crystal, symmetry, case, functional, remark, result, measured
Ba2Pt, Fm-3m, (331) surface, PBE, -, specific surface energy 0.36 J/m2, -
CdSO4, Cmcm, "gap: HSE06, wavelength: 589, thickness: 500", "r2SCAN with independent particles and HSE06's gap, where absorption reaches 1 per μm", "by direct transitions alone, 1.32 eV above the indirect gap", optical absorption edge taken at α = 1 μm⁻¹ 6.59 eV, -
Ni9S8, Fm-3m, (111) surface, r2SCAN+rVV10, -, specific surface energy 0.88 J/m2, -
BaGaSnH, P3m1, -, HSE06, -, calculated minimum direct band gap 0.90 eV, -
Rb2In2HfO6, C2/m, -, r2SCAN, -, hydrogenic donor ionization energy ED 62.27 meV; effective Bohr radius of a hydrogenic donor 10.5 Å; total (electronic + ionic) dielectric constant ε0 for screening of a point charge 11.2, -
Cs2NaBiCl6, Fm-3m, -, r2SCAN, -, electronic dielectric permittivity εel (r2SCAN meta-GGA) 2.97, -
NiAs-type PtSb, -, -, PBE, -, heat of formation -0.40 eV per atom, "formation enthalpy = -0.545 eV/atom (298.15 K, direct synthesis calorimetry)"
Pr3ZnPO4, R-3m, -, r2SCAN, -, Wulff-shape surface energy Σγ_hkl A_hkl/ΣA_hkl 0.69 J/m2; Wulff area fraction of the main facet family 66 %; flatness of the equilibrium crystal shape 1.55; elongation of the Wulff polyhedron 1; equilibrium morphology sphericity 0.82; formation energy of a 5 nm nanoparticle -2.748 eV per atom, -
MgCu2, Fd-3m, -, PBE, -, magnetic moment per atom 0.00 μ_B/atom, -
PrNiGe2, Cmcm, -, r2SCAN, -, volume per atom 18.8 Å^3/atom, -
CeOs2Si2, I4/mmm, -, r2SCAN, -, crystal density 11.11 g/cc; energy above the convex hull of competing phases -110 meV/atom; cohesive energy 6.69 eV per atom; electronic density of states at the Fermi level N(EF) 0.83 per eV per atom, -
Cu3CdZnIn, P63mc, -, r2SCAN, -, heat of formation -0.07 eV per atom, -